tetragonal ordered In₀.₂₅Ga₀.₂₅Al₀.₅N (space group #82), uniaxial strain ε = -1.2% along [100] | LDA | calculated smallest direct gap 2.239 eV
ZrO2 (space group I41/amd), on the lattice of NbO2 | HSE06 | calculated smallest direct gap 5.242 eV; vs lab value: unstrained ZrO2 (monoclinic, P21/c): smallest direct gap = 5.3 eV (electron energy loss spectroscopy)
cubic ordered BaZr₀.₅Hf₀.₅O₃ (space group #225) | MS2 | calculated smallest direct gap 3.630 eV
WMoSe4 (space group P-6m2) | GW (G0W0 from PBE) | calculated smallest direct gap 1.793 eV; vs lab value: WMoSe4 (alloy, P63/mmc): smallest direct gap = 1.6 eV (80 K, reflectance)
trigonal LiBaGaF₆ (space group #163), ε = +1% along [0001], all other strain components zero | HSE06@PBE | calculated smallest direct gap 8.359 eV
SnTiO3 (space group Amm2) | PBEsol | calculated smallest direct gap 1.847 eV
orthorhombic Cd₃SeTe₂ (space group #44) | HSEsol | calculated smallest direct gap 1.222 eV
Pb2HfSnO6 (space group P4mm) | r2SCAN | calculated smallest direct gap 3.100 eV